DFT results

When MgZn3Zr4Rh4 (space group I4mm) (-2.4% uniaxial strain along [001]) is calculated with r²SCAN (remark: without LO-TO splitting), the highest-frequency Γ mode without LO–TO splitting is 329 1/cm.
When rhombohedral Ba-Ir-Ni-Au compound BaIrNiAu (space group R3m) is calculated with MACE-MPA-0 (machine-learned potential) (remark: without LO-TO splitting), the highest-frequency Γ mode without LO–TO splitting is 196 1/cm.
We ran GGA-PBEsol on Ti2MnB6 (space group R-3m) (remark: without LO-TO splitting) and found that its highest-frequency Γ mode without LO–TO splitting is 948 1/cm.
When orthorhombic barium oxide BaO₂ (space group Cmcm) (-2.4% uniaxial strain parallel to [010]) is calculated with GAM (remark: without LO-TO splitting), the highest-frequency Γ mode without LO–TO splitting is 834 1/cm. In experiments on unstrained BaO2 (I4/mmm), the highest zone-centre phonon is 843 cm⁻¹ (powder, Raman).
When tetragonal Mo-Zn-Al compound MoZnAl₂ (space group I4/mmm) is calculated with GGA-PBEsol (remark: without LO-TO splitting), the highest-frequency Γ mode without LO–TO splitting is 391 1/cm.
When ZrReSn2S8 (space group C2/m) is calculated with GGA-PBEsol (remark: without LO-TO splitting), the highest-frequency Γ mode without LO–TO splitting is 356 1/cm.
We ran LDA on cubic Hf-Au-Al compound HfAuAl (space group F4̄3m) (remark: without LO-TO splitting) and found that its highest-frequency Γ mode without LO–TO splitting is 265 1/cm.
We ran PET-OMAD-S (machine-learned potential) on KAgTe (space group P-6m2) (remark: without LO-TO splitting) and found that its highest-frequency Γ mode without LO–TO splitting is 147 1/cm.